Computed values

Formula & Space group & System & expt. & Functional & Mean atomic volume [Å^3/atom] \\
\hline
CsKNaLuF6 & I-4 & - & - & HISS+SOC & 17.4 \\
B$_{3}$PAsSb & No. 44 & - & - & DFT (PBEsol) & 14.2 \\
SrPdAg4 & F-43m & - & - & BLYP & 22.4 \\
α-quartz GeO$_{2}$ & No. 152 & -1.5% isotropic strain within the (0001) plane & unstrained GeO2 (P3121): volume 13.54 Å³/atom (298 K, diffraction) & DFT (PBEsol) & 13.3 \\
Mg$_{2}$Nb$_{2}$S$_{7}$ & No. 12 & - & - & WC & 24.1 \\
Y$_{2}$ScAg$_{3}$ & No. 123 & - & - & PET-OMAD-S (machine-learned potential) & 21.7 \\
La4Pd3O8 & I4/mmm & +0.8% biaxial strain in the (001) plane & - & DFT (PBEsol) & 14.4 \\
ordered BaZr$_{0.5}$Ti$_{0.5}$O$_{3}$ & No. 225 & uniaxial strain ε = -0.75% along [111] & - & TM & 13.7 \\
NaRbS & No. 131 & - & NaRbS (P4/nmm): volume 27.78 Å³/atom (diffraction) & DFT (PBEsol) & 31.6 \\
anatase TiO$_{2}$ & - & - & volume 12.01 Å³/atom (diffraction) & BEEF-vdW & 11.8 \\
HfSnS$_{2}$Se$_{2}$ & No. 8 & - & - & HSE06+D3(BJ) & 23.2 \\
BAlAs$_{2}$ & No. 25 & +1.5% isotropic strain within the (001) plane & - & DFT (LDA) & 17.8 \\